Computed values

Ta2RuCu (#139) was studied in DFT (PBEsol), where its V/N equals 15.0 A^3/atom.

Within PET-MAD-S 1.6 (machine-learned potential), wurtzite zinc oxide (P = 8 GPa) is found to have a V/N of 11.2 A^3/atom. When ZnO (P63mc) at ambient pressure is measured, the volume is 11.90 Å³/atom (293 K, diffraction).

Ca4S3O (#221) was studied in PET-MAD-S 1.6 (machine-learned potential) (remark: doubtful: the cell and its end members may not have kept one structure), where its excess enthalpy over a mechanical mixture of Fm-3m CaO and Fm-3m CaS equals 187.6 meV/atom.

W2Al3 (#139) was studied in DFT (PBEsol), where its density of electronic states g(E) within roughly 0.2 eV on either side of the Fermi level equals 0.486 states/eV per atom, its Hill shear modulus equals 65.69 GPa, its VRH-averaged elastic modulus E equals 173.8 GPa, its elastic tensor component C11 equals 190.7 GPa, its elastic tensor component C12 equals 165.8 GPa and its elastic tensor component C13 equals 118.7 GPa.

CsCl-type rubidium bromide was studied in DFT (PBE), where its calculated bandgap energy equals 3.92 eV. In experiments on RbBr (Fm-3m), the band gap is 7.7 eV (single crystal).

Within EAM (force field), TiWCo6 (#187) is found to have a lowest Γ-point phonon frequency excluding acoustic modes (imaginary reported as negative) of 55.24 1/cm.

B2 MgAg was studied in DFT (PBEsol), where its density of electronic states g(E) within roughly 0.4 eV on either side of the Fermi level equals 0.284 states/eV per atom.

NaCl-type strontium selenide was studied in optB86b-vdW, where its V/N equals 30.4 A^3/atom. Experimentally, SrSe (Fm-3m) has a volume of 30.23 Å³/atom (diffraction).

Within DFT (PBEsol), boron nitride (BN) (#216) (+1.2% axial strain in the [001] direction) is found to have a crystal density of 3.485 g/cc, an average nearest-neighbor distance of 1.566 Å, a shortest B–neighbor distance in the first coordination shell of 1.566 Å, a first-shell B bond distance (max.) of 1.566 Å and a mean strain normal to the load axis of -0.215 %. Measurements on unstrained BN (cubic (c-BN), F-43m) find a density of 3.49 g/cm³.

Within DFT (PBEsol), lithium fluoride (LiF) (#225) (biaxially strained by -1% in the (111) plane) is found to have an a-axis lattice constant of 3.982 Å, a crystal density of 2.729 g/cc, an average nearest-neighbor distance of 1.991 Å, a shortest F–neighbor distance in the first coordination shell of 1.991 Å, a first-shell F bond distance (max.) of 1.991 Å and a strain along the (111) plane normal of 0.424 %. Experiment gives unstrained LiF (Fm-3m) a = 4.027 Å (single crystal, from 2d spacing of (200) planes) and a density of 2650 kg/m³ (298 K).

Ga2YN3 (I-4m2) was studied in PET-OMAD-S (machine-learned potential), where its Hill shear modulus equals 32.04 GPa, its VRH-averaged elastic modulus E equals 89.64 GPa, its elastic tensor component C11 equals 260.5 GPa, its elastic tensor component C12 equals 65.84 GPa, its elastic tensor component C13 equals 121.6 GPa and its elastic tensor component C33 equals 191.7 GPa.

AlH3 (R-3c) (at 15 GPa) was studied in DFT (PBEsol), where its elastic tensor component C13 equals 61.11 GPa, its elastic tensor component C33 equals 198.6 GPa, its elastic tensor component C44 equals 85.26 GPa, its Voigt-Reuss-Hill Poisson ratio ν_VRH equals 0.206, its speed of sound (longitudinal, polycrystalline) equals 10.06 km/s and its polycrystalline transverse sound velocity equals 6.124 km/s.